ordered Hf₀.₅Ti₀.₅O₂ (space group I4₁md) by DFT (r2SCAN) -> mean atomic volume 11.5 Å3/atom
Al₃AgCo₂ (space group P4/mmm) by DFT (PBEsol) -> mean atomic volume 12.8 Å3/atom
FeZr₂Sc (space group Pnma) by MACE-MPA-0 (machine-learned potential) -> mean atomic volume 20.1 Å3/atom
ZnCdHg8S4Se6 (space group C222) by SevenNet-l3i5+D3(BJ) (machine-learned potential) -> mean atomic volume 27.2 Å3/atom
BiSnAg₆ (space group P4/mmm) by PET-OMAD-S (machine-learned potential) -> mean atomic volume 18.9 Å3/atom
BaLaAu4 (space group I-4m2) by DFT (PBEsol) -> mean atomic volume 25.9 Å3/atom
scheelite-type VScO₄ (space group I4₁/a) by DFT (PBEsol) -> mean atomic volume 10.3 Å3/atom [experimental value: VScO4 (I41/amd): volume = 11.79 Å³/atom (296 K, diffraction)]
ordered ZrS₁.₅Se₀.₅ (space group C2/m) by r2SCAN+rVV10 -> mean atomic volume 24.2 Å3/atom
Al₃AgNiCo (space group I4/mmm) by mBEEF -> mean atomic volume 12.8 Å3/atom
half-Heusler HfRhAs (space group F-43m) by LAK -> mean atomic volume 18.9 Å3/atom
Sb₂Te₃Se₂ (space group Cm) by HSE06+D3(BJ) -> mean atomic volume 30.5 Å3/atom
CuNi₃Co₂ (space group P3̄m1) by MACE-MPA-0 (machine-learned potential) -> mean atomic volume 11.1 Å3/atom
InTlF₃ (space group C2/m) by PET-MAD-S 1.6 (machine-learned potential) -> mean atomic volume 18.4 Å3/atom
Sc2BiSbTe6 (space group Pm) by rVV10 -> mean atomic volume 32.7 Å3/atom
RhCs₄O₄ (space group I4/m) by r2SCAN+D3(BJ) (remark: not the ground state) -> mean atomic volume 24.1 Å3/atom
GaZn₄Ca₅ (space group P4/mmm) by PET-OMat-S (machine-learned potential) -> mean atomic volume 25.0 Å3/atom